trigonal NiMnPI in #156 / GGA-PBE / cell volume per atom: 18.4 Å³/atom
CoNi4Si10 in R-3m, -2.25% uniaxial strain along [0001] / MACE-MPA-0 (machine-learned potential) / cell volume per atom: 13.2 Å³/atom
orthorhombic ordered In0.125Al0.875N in #65 / PET-OMat-S+D3(BJ) (machine-learned potential) / cell volume per atom: 8.8 Å³/atom
Ga5P2As3 in R3m, +1.5% uniaxial strain along [11-20] / GGA-PBEsol / cell volume per atom: 21.8 Å³/atom
w-InN / r²SCAN / cell volume per atom: 15.6 Å³/atom; vs experiment: volume = 15.39 Å³/atom (diffraction)
cubic PtRu7 in #229 / PET-OMat-S (machine-learned potential) / cell volume per atom: 14.5 Å³/atom
SbTe in Fm-3m / SevenNet-l3i5 (machine-learned potential) / cell volume per atom: 31.8 Å³/atom
trigonal YLaO3 in #156, (10-10) plane strained biaxially by -0.5% / GGA-PBE / cell volume per atom: 15.2 Å³/atom
orthorhombic NbBiLi2O6 in #38, +1.5% axial strain in the [010] direction / PET-OMat-S (machine-learned potential) / cell volume per atom: 15.6 Å³/atom
SnSiGe2 in P3m1, -1.5% uniaxial strain along [1-100] / GFN1-xTB (tight binding) / cell volume per atom: 25.3 Å³/atom
ScSbTe3 in Cm, at 1 GPa / PBE+D3(BJ) / cell volume per atom: 27.6 Å³/atom
ZrGeSi2O8 in C2/m, at 2 GPa / PET-OMat-S (machine-learned potential) / cell volume per atom: 9.6 Å³/atom
orthorhombic AlGaInSb3 in #44 / DFT-LDA / cell volume per atom: 29.9 Å³/atom
tetragonal Ge2Si in #119 / GFN1-xTB (tight binding) / cell volume per atom: 23.5 Å³/atom
triclinic Pt2AlAuF12 in #2 / optB88-vdW / cell volume per atom: 13.0 Å³/atom
trigonal VNb3Ti2N6 in #156, (0001) plane strained biaxially by +3% / GGA-PBEsol / cell volume per atom: 10.0 Å³/atom
orthorhombic InS in #58 / AM05 (remark: doubtful: it relaxed to a cell whose proportions differ from the given one's by over 8%) / cell volume per atom: 23.6 Å³/atom; vs experiment: volume = 23.29 Å³/atom (diffraction)
tetragonal PdHf2 in #139 / DFT-LDA (remark: doubtful: the cell isn't fully relaxed) / cell volume per atom: 18.3 Å³/atom; vs experiment: volume = 19.48 Å³/atom (diffraction)
trigonal ordered In0.75Ga0.25Se in #156 / PET-OMAD-S+D3(BJ) (machine-learned potential) / cell volume per atom: 26.3 Å³/atom
rhombohedral ordered Sn0.25Ge0.75 in #160, -2% axial strain in the [0001] direction / GGA-PBEsol / cell volume per atom: 25.5 Å³/atom
rhombohedral Al4Ni3Pt in #146, under 6 GPa / GGA-PBEsol / cell volume per atom: 12.3 Å³/atom
TiSiO4 in C2, +0.5% biaxial strain in the (001) plane / rigid-ion Morse (force field) / cell volume per atom: 20.1 Å³/atom
monoclinic NbTi3O8 in #10, (100) plane strained biaxially by +3% / GFN1-xTB (tight binding) / cell volume per atom: 9.8 Å³/atom
orthorhombic CoMgO2 in #31, (010) plane strained biaxially by +2% / GGA-PBEsol / cell volume per atom: 11.7 Å³/atom